Cr₃AgN (P4̄m2) was studied in r2SCAN meta-GGA, where its V/N equals 13.2 A^3/atom. Within rev-vdW-DF2, SnZnS₂ (R3̄m) is found to have a V/N of 24.9 A^3/atom. Within GGA-PBEsol, Sn3SiGe4 (P3m1) (-2.4% biaxial strain in the (11-20) plane) is found to have a V/N of 25.8 A^3/atom. Within DFT-LDA, NbAlN2 (P-3m1) (+2.4% biaxial strain in the (0001) plane) is found to have a V/N of 9.8 A^3/atom. Within SevenNet-l3i5 (machine-learned potential), CGeSi₄ (Imm2) (remark: doubtful: it relaxed to a cell whose proportions differ from the given one's by over 8%) is found to have a V/N of 17.2 A^3/atom. Within MACE-MPA-0 (machine-learned potential), PtNi₃GeSi₃ (Pm) is found to have a V/N of 13.3 A^3/atom. Within GGA-PBEsol, SbGaAs₂ (R3m) is found to have a V/N of 28.7 A^3/atom. Pb₄As (I4/mmm) was studied in DFT-LDA, where its V/N equals 26.7 A^3/atom. When unstrained WN (P-6m2) is measured, the volume is 10.23 Å³/atom (diffraction). delta-tungsten mononitride (P6̄m2) (+1.5% biaxial strain in the (0001) plane) was studied in r2SCAN meta-GGA, where its V/N equals 10.3 A^3/atom. Within PBE+D3(BJ), MoVS₂Se₂ (P3m1) is found to have a V/N of 18.1 A^3/atom. Within PET-MAD-S 1.6 (machine-learned potential), Sr₂NbTiO₆ (P4/mmm) (+1.6% uniaxial strain along [001]) is found to have a V/N of 12.7 A^3/atom. Within vdW-DF-cx, Pb2ZnTe3 (P-3m1) is found to have a V/N of 30.6 A^3/atom. Within rigid-ion Morse (force field), Zr₂GeSiO₈ (R3m) (at 6 GPa) is found to have a V/N of 24.2 A^3/atom. Within CHGNet 0.3.0 (machine-learned potential), Ga₂AlP₂Sb (Imm2) (-0.75% biaxial strain in the (001) plane) is found to have a V/N of 23.1 A^3/atom. In the lab, ScN (Fm-3m) shows a volume of 11.46 Å³/atom (diffraction). rock-salt scandium nitride was studied in PET-OMat-S (machine-learned potential), where its V/N equals 11.5 A^3/atom. Within EAM (force field), WMo₃ (C2/m) is found to have a V/N of 15.8 A^3/atom. As measured, SiC (R3m) at ambient pressure has a volume of 10.33 Å³/atom (diffraction). SiC (Pmma) (at 8 GPa) was studied in GGA-PBE (remark: doubtful: the cell's symmetry or starting geometry may have kept it from a lower structure), where its V/N equals 10.2 A^3/atom. Within Stillinger-Weber (force field), Cd₂SSe (P6₃mc) is found to have a V/N of 26.2 A^3/atom. Within GFN1-xTB (tight binding), In2Ga3P5 (R3m) is found to have a V/N of 23.7 A^3/atom. Within GGA-PBE, In₂SbAs (P4̄m2) (P-4m2 order with 22% unlike pairs) is found to have a V/N of 32.6 A^3/atom. Ga₂SeS (P6̄m2) was studied in r2SCAN+rVV10, where its V/N equals 23.1 A^3/atom. InAlPSb (Pmm2) (+2% biaxial strain in the (001) plane) was studied in r2SCAN meta-GGA, where its V/N equals 27.8 A^3/atom. Within rev-vdW-DF2, Ag2As2SnS6 (P-3) (remark: doubtful: it relaxed to a cell whose proportions differ from the given one's by over 8%) is found to have a V/N of 22.0 A^3/atom. Within PET-OMat-S (machine-learned potential), Nb4BPTe2 (P-3m1) (-0.75% biaxial strain in the (0001) plane) is found to have a V/N of 18.2 A^3/atom.